Sr-Mg-Al compound SrMgAl$_4$ (P6/mmm), ε_[11-20] = -2%, uniaxial by PET-MAD-S 1.6 (machine-learned potential) => cell volume per atom 22.2 Å^3/atom
potassium zinc antimonide K$_4$ZnSb$_2$ (R-3m) by LDA => cell volume per atom 38.7 Å^3/atom
VP4 (C2/c), -2.4% biaxial strain in the (100) plane by LDA => cell volume per atom 14.6 Å^3/atom
Al$_2$CTe (I-42d) by PBEsol => cell volume per atom 18.5 Å^3/atom
LiGaSTe (I212121) by PBEsol => cell volume per atom 23.9 Å^3/atom
titanium platinum lead silicide Ti$_4$Pt$_4$Pb$_3$Si (Pmm2) by PET-OMat-S (machine-learned potential) => cell volume per atom 20.1 Å^3/atom
Ag$_3$FO$_4$S (P-43m), at p = 4 GPa by HISS => cell volume per atom 13.3 Å^3/atom
TaC (P-62m) by PET-OMAD-S (machine-learned potential) => cell volume per atom 12.0 Å^3/atom; vs measured: TaC (Fm-3m): volume = 11.04 Å³/atom (diffraction)
Be$_3$HgS$_3$Se (R3m), ε_[11-20] = +2%, uniaxial by PBEsol => cell volume per atom 17.4 Å^3/atom
AsB$_3$PSb (P3m1) by PBEsol => cell volume per atom 14.3 Å^3/atom
Fr2NaInF6 (Fm-3m) by HSE06 => cell volume per atom 18.8 Å^3/atom
Sc-Cu compound ScCu$_5$ (P6/mmm) by HISS+SOC => cell volume per atom 14.2 Å^3/atom
strontium indium niobium oxide Sr$_2$InNbO$_6$ (Fm-3m) by MACE-MPA-0+D3(BJ) (machine-learned potential) => cell volume per atom 14.0 Å^3/atom; vs measured: Sr2InNbO6 (P21/c): volume = 13.35 Å³/atom (diffraction)
AuGeP (R3m) by r2SCAN => cell volume per atom 21.8 Å^3/atom
As$_2$BaGeO$_8$ (C2/m) by r²SCAN+D3(BJ) => cell volume per atom 13.8 Å^3/atom
Ta-Nb-Ru-Co compound TaNbRu$_3$Co$_3$ (P4mm) by HSE06 => cell volume per atom 13.0 Å^3/atom